DFT results

DFT (PBEsol) predicts that Ba2GaSbO6 in No. 225 (remark: without LO-TO splitting) has a highest zone-center phonon frequency of 710 cm-1.
SOGGA predicts that Mg4Bi2AsPO12 in No. 38 has a volume of 12.6 Å³/atom.
r²SCAN+SOC predicts that Pb2CdSSe2 in Imm2 (remark: doubtful) has a mean electron effective mass of 0.24 m_e.
HSE06+D3(BJ) predicts that TiZr2S2Se4 in No. 12 (+2.25% biaxial strain parallel to (010), zero out-of-plane strain) has a computed band gap of 0.90 eV.
SCAN predicts that CaRuGa2 in No. 123 has a volume of 17.5 Å³/atom.
WC predicts that Ga5B3N6As2 in No. 156 (remark: doubtful: it includes the strain energy of another functional's geometry) has a formation energy of -0.17 eV/atom.
DFT (PBEsol) predicts that BaHfV2O8 in No. 164 has a volume of 16.4 Å³/atom.
GW (G0W0 from r²SCAN) predicts that ordered Mg0.5Cd0.5Te in No. 115 (-1.2% isotropic strain within the (001) plane) has a computed band gap of 2.71 eV.
vdW-DF-C09 gives BaInSiH in No. 156 a volume of 22.8 Å³/atom.
vdW-DF2 predicts that ScKTe2 in No. 164 has a lowest optical phonon at the zone centre (negative if imaginary) of 79.16 cm⁻¹.
DFT (r2SCAN) predicts that Ba3InN3 in No. 176 has a lowest optical phonon at the zone centre (negative if imaginary) of 68.25 cm⁻¹, a mean lattice thermal conductivity at 300 K of 2.032 W/(m K), a lattice thermal conductivity across the c axis at 300 K of 1.724 W/(m K), a lattice thermal conductivity along the c axis at 300 K of 2.647 W/(m K) and a mean lattice thermal conductivity at 300 K with a single isotope of each element of 2.034 W/(m K).
DFT-LDA predicts that Pd5In in R32 has a density of states within about 0.2 eV of the Fermi level of 0.910 states/eV per atom.
PET-OMat-S (machine-learned potential) gives zircon-type gadolinium(III) arsenate (remark: without LO-TO splitting) a highest zone-center phonon frequency of 827 cm-1. As measured, it has a highest zone-centre phonon of 887 cm⁻¹ (polarised Raman).
DFT (PBEsol) predicts that Hf2Ru3Ni in No. 166 has a bulk modulus of 235 GPa.
rVV10 predicts that S in Cmme (at 8 GPa) (remark: without LO-TO splitting) has a highest zone-center phonon frequency of 724 cm-1. Measurements on S (orthorhombic S8, Fddd) at ambient pressure find a highest zone-centre phonon of 470 cm⁻¹ (powder, Raman).
DFT (PBEsol) predicts that Ta2Mn in No. 140 has a volume of 15.5 Å³/atom.